Cu2GeS2Te [Imm2] (+2% uniaxial strain along [010]) was studied in r2SCAN-L, where its E(ε) − E(0) equals 0.915 meV/atom and its uniaxial stress σ (positive in tension) equals 1.714 GPa.
Within rVV10, SiBiSe3 [R-3] (remark: without LO-TO splitting) is found to have a highest Γ-point phonon frequency of 507 cm⁻¹.
cubic MgZnSi [F-43m, No. 216] was studied in AM05, where its lowest optical phonon frequency at Γ (imaginary shown as negative) equals 246.5 cm⁻¹.
Within DD-PBE0, ScGaAlN3 [I4mm] (at 7.5 GPa) is found to have a theoretical lowest direct bandgap of 1.475 eV.
Within HISS, monoclinic ordered In0.5Ga0.5S0.25Te0.25Se0.5 [Pm, No. 6] is found to have a theoretical electronic band gap of 1.62 eV.
Within HISS, monoclinic Mn$_4$S$_3$Se [Cm, No. 8] (on the lattice of Cd4S3Se) is found to have a theoretical electronic band gap of 2.27 eV.
Within r2SCAN+D3(BJ), trigonal CdCl$_2$ [P-3m1, No. 164] (remark: without LO-TO splitting) is found to have a highest Γ-point phonon frequency of 234 cm⁻¹.
tetragonal Ti$_8$Fe$_2$ZnCd [I4/mmm, No. 139] (+1.5% uniaxial strain along [001]) was studied in GGA-PBEsol, where its lowest optical phonon frequency at Γ (imaginary shown as negative) equals 102.7 cm⁻¹.
In the lab, CuInSe2 (I-42d) shows a highest zone-centre phonon of 212 cm⁻¹ (unpolarised far-infrared reflectivity). α-CuInSe$_2$ was studied in GGA-PBEsol (remark: without LO-TO splitting), where its highest Γ-point phonon frequency equals 210 cm⁻¹.
Within GGA-PBEsol, rhombohedral Fe$_3$Ag$_3$O$_4$ [R-3m, No. 166] (remark: not the ground state) is found to have a mean density of states in a window of roughly ±0.2 eV centred on E$_F$ of 0.781 states/eV per atom, a spin polarization near the Fermi level of -75.63 %, a single-crystal elastic constant C11 of 46.38 GPa, a single-crystal elastic constant C12 of 57.69 GPa, a single-crystal elastic constant C13 of 43.47 GPa and a single-crystal elastic constant C33 of 82.24 GPa.
Within HSE, tetragonal HfTaNb [I4mm, No. 107] is found to have a bulk elastic modulus of 141 GPa.
Within LDA, monoclinic ZrSe$_3$ [P2$_1$/m, No. 11] (-1% uniaxial strain along [010]) (remark: doubtful: the gap is so narrow that the bands may be crossed or inverted) is found to have a theoretical lowest direct bandgap of 0.402 eV.
Within PET-OMAD-S+D3(BJ) (machine-learned potential), YSc2In2N5 [R-3m] (-0.75% biaxial strain in the (0001) plane) is found to have a mean atomic volume of 11.9 A^3/atom.
Experiment gives unstrained Co2N (Pnnm) a volume of 9.52 Å³/atom (diffraction). Within mBEEF, orthorhombic Co$_2$N [Pnnm, No. 58] (+2.4% biaxial strain in the (001) plane) is found to have a mean atomic volume of 8.9 A^3/atom.
Measurements on Al2O3 (R-3c) at ambient pressure find a volume of 8.48 Å³/atom (diffraction). Al2O3 [P63/mmc] (at 4 GPa) was studied in r²SCAN, where its mean atomic volume equals 8.9 A^3/atom.
orthorhombic RbKNa$_2$SeS [Imm2, No. 44] was studied in r²SCAN, where its lowest optical phonon frequency at Γ (imaginary shown as negative) equals 54.57 cm⁻¹, its relative permittivity ε$_r$ (electronic contribution, averaged over directions) equals 3.410 and its static refractive index n(0) averaged over directions equals 1.847.
Within GW (G0W0 from r2SCAN), BaCu2HfS4 [I222] (-1.2% uniaxial strain along [100]) is found to have a theoretical electronic band gap of 2.16 eV.
Within PET-OMat-S (machine-learned potential), rhombohedral MgZrN$_2$ [R-3m, No. 166] (-2% biaxial strain in the (0001) plane) is found to have a mean atomic volume of 11.3 A^3/atom.
rhombohedral Cs$_4$BeP$_2$ [R-3m, No. 166] was studied in r2SCAN+D3(BJ)-ATM, where its formation energy equals -0.52 eV atom⁻¹.
monoclinic CsBeBrCl$_2$ [Cc, No. 9] was studied in DD-RSH-CAM, where its theoretical electronic band gap equals 8.50 eV.
Within MS2, tetragonal K$_2$Cs$_2$SSe [P4mm, No. 99] is found to have a strong-absorption onset (α = 10 μm⁻¹) of 3.281 eV, a reflectance (589 nm) of 13.11 %, an optical constant n at 589 nm of 2.135, an imaginary refractive index (589 nm) of 0.000, an optical constant n at 193 nm of 1.235 and an imaginary refractive index (193 nm) of 1.107.
Within r²SCAN, tetragonal Lu$_8$Si$_5$C [I-4, No. 82] (on the lattice of Sc8Si5C) is found to have a lowest optical phonon frequency at Γ (imaginary shown as negative) of 60.13 cm⁻¹.
Within GGA-PBEsol, hexagonal CsBC [P6$_3$/mmc, No. 194] (remark: without LO-TO splitting) is found to have a highest Γ-point phonon frequency of 741 cm⁻¹.
Within GGA-PBEsol, cubic La$_3$CoSn [Pm-3m, No. 221] is found to have a mean atomic volume of 28.3 A^3/atom.
Within MS-B86bl, MgScSn2 [P4/mmm] is found to have a mean atomic volume of 22.9 A^3/atom.
Measurements on unstrained PbS (Fm-3m) find a volume of 25.98 Å³/atom (200 K, diffraction). galena (PbS) [Fm-3m] (+2% biaxial strain in the (111) plane) was studied in PET-OMAD-S (machine-learned potential), where its mean atomic volume equals 26.1 A^3/atom.
Within LAK, orthorhombic TaSi [Cmcm, No. 63] (remark: doubtful) is found to have a mean magnitude of the group velocity on the Fermi surface of 6.300 10⁵ m/s.
Ba2IrBiO6 [P-1] was studied in HSE, where its largest atomic spin magnetic moment equals 1.045 μ_B.
CsLuO2 [P63/mmc] was studied in GGA-PBEsol, where its CBM effective mass equals 0.44 mₑ.
tetragonal MgZnS$_2$ [I4$_1$/amd, No. 141] was studied in GGA-PBEsol, where its theoretical lowest direct bandgap equals 1.413 eV.
Within GGA-PBEsol, monoclinic Be$_2$Sn$_2$P$_3$Bi [C2, No. 5] is found to have a mean atomic volume of 21.8 A^3/atom.
Within SevenNet-0 (machine-learned potential), K2Ca2SbBi [P4mm] is found to have a formation energy of -0.72 eV atom⁻¹.